DFT results

ordered SnS0.25Se1.75 [P3m1], on the lattice of Pt4SSe7 | HSE06+D3(BJ) (remark: doubtful) | calculated smallest direct gap: 0.736 eV
RuCr4 [I4/m], -2% biaxial strain in the (001) plane | PBEsol+DMFT | calculated band gap: 0.00 eV
In3Te4 [R-3m], +1.5% uniaxial strain along [1-100], other dimensions held | HISS+SOC | calculated band gap: 0.00 eV
Al2FeMn [Fm-3m] | MS1 | net moment: 1.38 μB per atom [measured: Al2FeMn (alloy, Pm-3m): saturation moment per atom = 0.4725 μB (5 K, vibrating sample magnetometry)]
BeSiSb2 [I-42d] | PET-OMAD-S (machine-learned potential) | volume: 24.1 Å³ per atom
ZnHg5S5Te [Cm] | r2SCAN0 | calculated band gap: 1.40 eV
Ga3Hg3Te2SeI3 [P31m] | r2SCAN+D3(BJ) (remark: without LO-TO splitting) | top optical phonon: 256 cm⁻¹
Au4Cs4Se2TeS [Imm2] | DFT (PBEsol) | mean electron mass: 0.39 electron masses